We ran HSE06 on tetragonal Sc$_{3}$In$_{2}$Al in No. 123 and found that its D(E) averaged from about 0.4 eV below to about 0.4 eV above E$_{F}$ is 0.599 states/eV per atom.
When fluorite-type AuIn$_{2}$ is calculated with PBEsol, the D(E) averaged from about 0.2 eV below to about 0.2 eV above E$_{F}$ is 0.343 states/eV per atom and the average Fermi velocity is 11.62 10⁵ m/s.
We ran AM05 on rhombohedral Zr$_{3}$N in No. 167 and found that its D(E) averaged from about 0.2 eV below to about 0.2 eV above E$_{F}$ is 0.812 states/eV per atom.
We ran HSE06 on cubic MgCd$_{3}$S$_{4}$ in No. 215 and found that its frequency of the lowest Γ-point optical mode (negative values denote imaginary frequencies) is 58.44 cm-1.
When Mg3ZrRh4 in R-3m is calculated with PET-MAD-S 1.6 (machine-learned potential), the enthalpy of formation is -0.7 eV/atom.
When tetragonal Nb$_{2}$Pt in No. 140 (under biaxial strain of -0.8% in the (001) plane) is calculated with HSE06, the volume per atom is 17 A^3/atom.
When ZrSc7Sb4 in I-42m is calculated with r²SCAN, the cell length a is 5.975 angstrom, the c lattice constant is 15.60 angstrom, the theoretical density is 5.327 g/cm^3 and the average nearest-neighbour interatomic distance is 2.956 angstrom.
Experiment gives BeSiN2 (Pna21) a volume of 8.36 Å³/atom (diffraction). We ran PBEsol on wurtzite-derived beryllium silicon nitride and found that its volume per atom is 8 A^3/atom.
We ran PBEsol on GaAlS2Se in Cm (+0.5% biaxial strain in the (100) plane) (remark: without LO-TO splitting) and found that its highest phonon wavenumber at q = 0 (without LO–TO splitting) is 485 cm-1.
We ran HSE06+BSE on hexagonal YAuO$_{2}$ in No. 194 and found that its index of refraction n at a wavelength of 589 nm accounting for electron-hole attraction is 2.659.
We ran r²SCAN on tetragonal HfIr in No. 123 (in the NbIr lattice) and found that its average nearest-neighbour interatomic distance is 2.800 angstrom and its Hf-site bond length averaged over the 12 nearest neighbours is 2.820 angstrom.
When monoclinic lithium hexafluorotantalate in No. 12 is calculated with PET-MAD-S 1.6 (machine-learned potential), the enthalpy of formation is -3.5 eV/atom.
When cubic CaMnCr$_{4}$Se$_{8}$ in No. 216 (uniaxially strained by +1% along [111]) is calculated with HLE16, the largest atomic spin magnetic moment is 4.524 μ_B.
When orthorhombic Cs$_{3}$Au$_{2}$Br in No. 71 (at 3 gigapascals) is calculated with r2SCANh, the calculated minimum direct energy gap is 2.632 eV.
We ran MS1 on trigonal SrAg$_{2}$S$_{2}$ in No. 164 and found that its calculated minimum direct energy gap is 1.235 eV.
When tetragonal CsKPdBr$_{4}$ in No. 119 is calculated with MACE-MPA-0 (machine-learned potential), the volume per atom is 42 A^3/atom.
We ran BEEF-vdW on tetragonal Sc$_{3}$CoIn$_{2}$ in No. 123 (under biaxial strain of +2.4% in the (110) plane) and found that its net spin moment is 0.1 μB/atom.
We ran rVV10 on TaPt2S3Se3 in P3m1 and found that its frequency of the lowest Γ-point optical mode (negative values denote imaginary frequencies) is 22.53 cm-1.
We ran r²SCAN on monoclinic SrCaSc$_{2}$As$_{2}$O$_{2}$ in No. 6 and found that its enthalpy of formation is -2.4 eV/atom.
We ran r²SCAN on LiZnAsO4 in I-4 (on the lattice of LiZnPO4) (remark: without LO-TO splitting) and found that its highest phonon wavenumber at q = 0 (without LO–TO splitting) is 840 cm-1.
When InScAl3N5 in R3m (+2.4% uniaxial strain along [0001], other dimensions held) is calculated with MACE-MPA-0 (machine-learned potential), the elastic strain energy is 6.859 meV/atom and the uniaxial stress (tension positive) is 7.258 GPa.
When orthorhombic Y$_{2}$HfTi$_{3}$Ir$_{4}$ in No. 21 is calculated with PET-OMat-S (machine-learned potential), the VRH shear modulus G is 35.22 GPa, the polycrystalline Young's modulus (Hill) is 97.55 GPa, the maximum phonon frequency at Γ (simulation cell) is 311.4 cm-1, the mixing enthalpy with respect to I4/mmm YTi$_{2}$Ir$_{2}$ and I4/mmm YHf$_{2}$Ir$_{2}$ is 11.28 meV/atom, the Voigt-Reuss-Hill Poisson ratio ν$_{VRH}$ is 0.385 and the longitudinal wave speed c$_{L}$ in a polycrystal is 4.230 km/s.
We ran r²SCAN on scheelite calcium wolframate (shear strain of +0.75% between the [001] and [110] directions) and found that its elastic strain energy is 0.079 meV/atom and its τ is 0.258 GPa.
We ran HSE06+D3(BJ) on monoclinic LuSbI$_{6}$ in No. 5 (under biaxial strain of -1% in the (001) plane) and found that its calculated minimum direct energy gap is 3.138 eV, its elastic strain energy is 0.973 meV/atom and its average in-plane normal stress (+ tensile, − compressive) is -0.409 GPa.